{"compound": "La₃PtPd₈", "space_group": "R-3m, No. 166", "method": "DFT-r2SCAN", "bulk elastic modulus [GPa]": 129}
{"compound": "cubic double perovskite Ba₂ZnWO₆", "method": "DFT-PBEsol", "polycrystalline shear modulus in the Voigt-Reuss-Hill approximation [GPa]": 62.43, "modulus of elasticity (Hill average) [GPa]": 163.5, "elastic modulus C11 [GPa]": 197.0, "elastic modulus C12 [GPa]": 115.8, "elastic modulus C44 [GPa]": 83.31}
{"compound": "InSe", "space_group": "C2/m, No. 12", "system": "-1.5% (100) biaxial strain", "method": "r²SCAN+D3(BJ)", "remark": "doubtful: it relaxed to a cell whose proportions differ from the given one's by over 8%", "hole effective mass (harmonic mean over directions) [m_0]": 0.302, "ΔE vs. the undeformed cell [meV/atom]": 2.176, "mean biaxial stress (tension positive) [GPa]": -0.881, "experiment": "unstrained InSe (γ, R3m): hole mass = 0.17 m_e (along c, photoluminescence)"}
{"compound": "Nb₅MoC₃N₃", "space_group": "P3m1, No. 156", "method": "PET-OMat-S (machine-learned potential)", "elastic modulus C44 [GPa]": 141.8, "Poisson's ratio (Voigt–Reuss–Hill average)": 0.260, "aggregate compressional wave velocity V_P [km/s]": 8.147, "polycrystalline shear wave velocity [km/s]": 4.639, "Debye temperature derived from elastic moduli [K]": 685.5}
{"compound": "RuPt₂Ni₂Si₅", "space_group": "P4mm, No. 99", "method": "PET-OMat-S (machine-learned potential)", "remark": "without LO-TO splitting", "highest phonon wavenumber at q = 0 (without LO–TO splitting) [cm-1]": 378}
{"compound": "Cu₂HgGeSTe₃", "space_group": "Cm, No. 8", "method": "DFT-PBEsol", "DOS near E_F (about ±0.2 eV) [states/eV per atom]": 0.070}
{"compound": "InBN2", "space_group": "P3m1", "method": "PET-MAD-S 1.6 (machine-learned potential)", "remark": "without LO-TO splitting", "highest phonon wavenumber at q = 0 (without LO–TO splitting) [cm-1]": 1158}
{"compound": "SrGe2P2", "space_group": "R-3m", "system": "-0.75% uniaxial strain along [0001]", "method": "rev-vdW-DF2", "DOS near E_F (about ±0.2 eV) [states/eV per atom]": 0.049, "ΔE vs. the undeformed cell [meV/atom]": 0.282, "uniaxial stress (tension positive) [GPa]": -0.471}
{"compound": "Mn₃Ge", "space_group": "Pm-3m, No. 221", "system": "uniaxially strained by +3% along [001], zero transverse strain", "method": "DFT-r2SCAN", "DOS near E_F (about ±0.2 eV) [states/eV per atom]": 0.633, "⟨v_F⟩ [10⁵ m/s]": 3.025, "spin polarization around the Fermi energy [%]": -37.67, "largest local spin magnetic moment μ_spin [μB]": 3.153, "experiment": "unstrained Mn3Ge (hexagonal, P63/mmc): ordered moment = 2 μB (for Mn, neutron diffraction)"}
{"compound": "cubic Laves phase YCo₂", "method": "DFT-HSE06", "theoretical bandgap energy [eV]": 0.00, "experiment": "band gap = 0 eV (a metal, no gap)"}
{"compound": "Sn₂MnTe₄", "space_group": "C2/m, No. 12", "system": "all spins aligned parallel", "method": "DFT-HSE06", "net spin moment [μB/atom]": 0.54}
{"compound": "anatase (TiO₂)", "system": "-1% (001) biaxial strain", "method": "DFT-PBEsol", "remark": "without LO-TO splitting", "highest phonon wavenumber at q = 0 (without LO–TO splitting) [cm-1]": 645, "experiment": "unstrained TiO2 (anatase, I41/amd): highest zone-centre phonon = 639 cm⁻¹ (powder, Raman)"}
{"compound": "Sn₂Pb₃Si₃", "space_group": "Amm2, No. 38", "method": "DFT-HSE06", "remark": "doubtful: it includes the strain energy of another functional's geometry", "E_form [eV atom⁻¹]": 0.33}
{"compound": "Hf₂Ni₄ZnAl", "space_group": "P-3m1, No. 164", "method": "DFT-HSE06", "DOS near E_F (about ±0.2 eV) [states/eV per atom]": 0.517}
{"compound": "CS₂", "space_group": "Pa-3, No. 205", "system": "+0.8% (001) biaxial strain", "method": "r²SCAN+D3(BJ)", "theoretical minimum direct energy gap [eV]": 3.515}
{"compound": "HfAuZn4", "space_group": "P6/mmm", "system": "-2.4% uniaxial strain along [0001], other dimensions held", "method": "DFT-r2SCAN", "remark": "doubtful", "ΔE vs. the undeformed cell [meV/atom]": 6.898}
{"compound": "Zr2V2B3", "space_group": "C2/m", "method": "PBEsol+DMFT", "largest long-lived d-shell local moment in the paramagnetic state [μB]": 0.220, "max. instantaneous d moment [μB]": 1.772, "mass enhancement factor": 1.173}
{"compound": "Rh5Mn", "space_group": "P-3m1", "method": "DFT-PBEsol", "density ρ [g/cm³]": 12.04, "mean nearest-neighbour (NN) spacing [angstrom]": 2.594, "lattice constant a [angstrom]": 2.649, "unit cell dimension c [angstrom]": 12.91, "mean distance between the manganese site and the 12 closest atoms [angstrom]": 2.594}
{"compound": "Ni2Se", "space_group": "Cmcm", "system": "-2% uniaxial strain along [001]", "method": "optB88-vdW", "DOS near E_F (about ±0.2 eV) [states/eV per atom]": 1.087}
{"compound": "GaInO3", "space_group": "P2/m", "method": "SCAN0", "theoretical minimum direct energy gap [eV]": 3.286, "experiment": "GaInO3 (β-Ga2O3 type, C2/m): band gap = 3.3 eV (approximate)"}
{"compound": "Pb2GaO3Br", "space_group": "P4/nmm", "system": "at 9 GPa", "method": "DFT-r2SCAN", "conduction-band effective mass [m_0]": 0.32}
{"compound": "CaMgGe", "space_group": "P-62m, No. 189", "method": "DFT (LDA)", "average volume per atom [Å3/atom]": 21.8}
{"compound": "SrPbCr₂O₈", "space_group": "I-4m2, No. 119", "method": "CAM-B3LYP+SOC", "theoretical bandgap energy [eV]": 6.80}
{"compound": "Sr₃CaZr₄O₁₂", "space_group": "P-42m, No. 111", "method": "CAM-B3LYP", "theoretical minimum direct energy gap [eV]": 8.561}